Computed values

Q: What does HSE06 hybrid DFT give for a neutral At vacancy in Tl$_3$OAt (P6$_3$/mmc) (30-atom cell)?
A: The computed maximum gap around the Fermi energy is 1.530 eV and the maximum atom-resolved spin moment is 0.021 μ_B.

Q: What does HSE06 hybrid DFT give for neutral interstitial Cu in K$_2$Y$_4$Cu$_4$Se$_9$ (C2/m) (38-atom cell)?
A: The computed maximum gap around the Fermi energy is 1.546 eV and the computed highest occupied to lowest unoccupied eigenvalue gap is 0.000 eV.

As measured, Ag2ZnSiS4 (monoclinic, Pc) has a band gap of 3.28 eV (direct).
Task: estimate the DFT (PBEsol) result for Ag2ZnSiS4 (Pmn21).
Answer: computed maximum gap around the Fermi energy 1.326 eV and computed highest occupied to lowest unoccupied eigenvalue gap 1.326 eV

Q: What does AM05+U give for a neutral P-on-Fe antisite defect in filled skutterudite ThFe$_4$P$_{12}$ (34-atom cell)?
A: The computed maximum gap around the Fermi energy is 0.617 eV and the computed highest occupied to lowest unoccupied eigenvalue gap is 0.000 eV.

Q: What does HSE06 hybrid DFT give for Hg substituting for Al (site 2 of 6) in YInAl6N8 (Pm) (1 in 12) (remark: doubtful: the run may have ended in a false, metastable or unconverged electronic or spin state)?
A: The computed maximum gap around the Fermi energy is 1.480 eV and the computed highest occupied to lowest unoccupied eigenvalue gap is 0.000 eV.

Q: What does HSE06 hybrid DFT give for a neutral Hg vacancy in BeHgGeSe$_4$ (I-4) (35-atom cell)?
A: The computed maximum gap around the Fermi energy is 1.339 eV, the computed highest occupied to lowest unoccupied eigenvalue gap is 0.000 eV, the net spin magnetisation per cell is 2 μ_B and the maximum atom-resolved spin moment is 0.234 μ_B.

Q: What does DFT (PBEsol) give for Ba$_2$Sn$_3$S$_8$ (C2/m)?
A: The computed maximum gap around the Fermi energy is 0.985 eV and the computed highest occupied to lowest unoccupied eigenvalue gap is 0.985 eV.

Q: What does HSE06 hybrid DFT give for Mg substituting for Al (site 1 of 3) in Ga3Al3P5Sb (Cm) (1 in 9)?
A: The computed maximum gap around the Fermi energy is 1.051 eV and the computed highest occupied to lowest unoccupied eigenvalue gap is 0.000 eV.

Task: estimate the HSE06 hybrid DFT result for neutral O in an interstitial position in MgCd$_2$S$_2$Te (P3m1) (24-atom cell).
Answer: computed maximum gap around the Fermi energy 1.486 eV and computed highest occupied to lowest unoccupied eigenvalue gap 1.486 eV

Task: estimate the DFT-LDA result for copper(I) dicyanamide (CuC$_2$N$_3$) (Cmcm).
Answer: computed maximum gap around the Fermi energy 2.004 eV and computed highest occupied to lowest unoccupied eigenvalue gap 2.004 eV

Experimentally, undoped Ag2In2SiSe6 (Cc) has an optical gap of 1.68 eV (single crystal, 300 K, at fixed absorption level 300 cm-1, optical transmission).
Task: estimate the r2SCAN meta-GGA result for In-site Pb (site 1 of 2) in Ag$_2$In$_2$SiSe$_6$ (Cc) (1 in 8).
Answer: computed maximum gap around the Fermi energy 0.629 eV and computed highest occupied to lowest unoccupied eigenvalue gap 0.054 eV

When CuInCr4S8 (F-43m) is measured, the ordered moment is 2.54 μB (A-site ordered spinel (breathing pyrochlore), for Cr, 2 K, powder neutron diffraction).
Q: What does B3PW91 give for CuInCr$_4$S$_8$ (F-43m)?
A: The computed maximum gap around the Fermi energy is 1.424 eV, the computed highest occupied to lowest unoccupied eigenvalue gap is 1.424 eV and the maximum atom-resolved spin moment is 3.033 μ_B.

Task: estimate the r2SCAN meta-GGA result for a neutral As vacancy (8-fold site) in BaSrZnAs2 (Cmc21) (30-atom cell).
Answer: computed maximum gap around the Fermi energy 0.371 eV and computed highest occupied to lowest unoccupied eigenvalue gap 0.182 eV

Q: What does MS1 give for Hf-site Bi (site 2 of 3) in Hf$_3$ZrS$_5$Se$_3$ (P3m1) (1 in 9)?
A: The computed maximum gap around the Fermi energy is 0.383 eV and the computed highest occupied to lowest unoccupied eigenvalue gap is 0.000 eV.

Q: What does RS-DDH give for K$_2$LiScCl$_6$ (I4/m)?
A: The computed maximum gap around the Fermi energy is 7.077 eV and the computed highest occupied to lowest unoccupied eigenvalue gap is 7.077 eV.

Task: estimate the r2SCAN+D3(BJ)-ATM result for Ga$_3$Al$_4$P$_4$As$_3$ (R3m).
Answer: computed maximum gap around the Fermi energy 1.557 eV and computed highest occupied to lowest unoccupied eigenvalue gap 1.557 eV